DFT results

Compound, Space group, Case, measured, Theory, Remark, Atomic volume [A^3/atom]
GeCl3, R-3, -, -, r2SCAN+D3(BJ), -, 30.2
intermetallic Ti5ZnAl4, "P4/mmm, #123", -, -, PET-MAD-S 1.6 (machine-learned potential), -, 15.9
rubidium sodium zinc phosphide (RbNaZn2P2), "P-3m1, #164", -, -, GGA-PBEsol, -, 22.5
intermetallic Au3In, "I4/mmm, #139", -, Au3In (Pmmn): volume 17.98 Å³/atom (diffraction), MACE-MPA-0 (machine-learned potential), -, 19.0
intermetallic NbRu2Ti, "Fm-3m, #225", -, -, r2SCAN-L, -, 15.3
Sn2Si3Ge3, "Pm, #6", +2% [001] uniaxial strain, -, GGA-PBEsol, -, 24.5
BeHgMnTe3, Imm2, -, -, GAM, not the ground state, 32.1
SiGe, "P3m1, #156", under biaxial strain of +1.5% in the (0001) plane, -, Tersoff (force field), -, 21.8